| Crystal | Space group | System | experiment | Method | Remark | Result |
|---|---|---|---|---|---|---|
| Ag2LiPdZr8 | I4/mmm | +4.5% shear strain between [100] and [001] | - | GGA-PBEsol | - | lowest optical phonon frequency at Γ (imaginary shown as negative) 33.63 cm-1 |
| Au2Ca4P4PdPt | Imm2 | - | - | BLYP | doubtful: it includes the strain energy of another functional's geometry | formation energy per atom -1.01 eV per atom |
| B2CSe | I-42d | - | - | PET-OMAD-S (machine-learned potential) | without LO-TO splitting | maximum zone-center phonon frequency (no LO-TO splitting) 954 cm-1 |
| Co2MgTa | P4/mmm | - | - | HISS | doubtful | mean atomic volume 15.3 Å3/atom |
| Au2Ag3 | I4/mmm | at 3 GPa | - | EAM (force field) | - | lowest optical phonon frequency at Γ (imaginary shown as negative) 78.13 cm-1 |
| 1T-HfS2 | - | -0.75% biaxial strain in the (0001) plane | - | rev-vdW-DF2 | - | lowest optical phonon frequency at Γ (imaginary shown as negative) 149.6 cm-1; average κ_L at room temperature 13.09 W/m-K; in-plane (⊥ c) lattice thermal conductivity at room temperature 18.27 W/m-K; κ_L,c(300 K) 2.727 W/m-K; isotropic average of the lattice thermal conductivity tensor at room temperature in the absence of isotopic disorder 13.19 W/m-K |
| paramontroseite O2V | Pnma | - | O2V (monoclinic M1, P21/c): optical gap 0.6 eV | HISS | doubtful | calculated energy gap 2.35 eV |
| SrAl4O7 | C2/c | - | volume 13.03 Å³/atom (diffraction) | rigid-ion Morse (force field) | - | mean atomic volume 12.5 Å3/atom |
| NaO2Tb | I41/amd | - | - | r2SCAN+SOC | - | calculated energy gap 1.15 eV |
| Ag2MgSi2Sr | P-3m1 | - | - | PET-OMat-S (machine-learned potential) | without LO-TO splitting | maximum zone-center phonon frequency (no LO-TO splitting) 249 cm-1 |
| Hf4InGeN2 | P-6m2 | - | - | r²SCAN | - | density of states N(E) averaged over approximately E_F ± 0.2 eV 0.360 states/eV per atom |
| hexagonal ZrO | P-62m | +1.6% uniaxial strain along [1-100] | - | HSE | - | calculated energy gap 0.00 eV |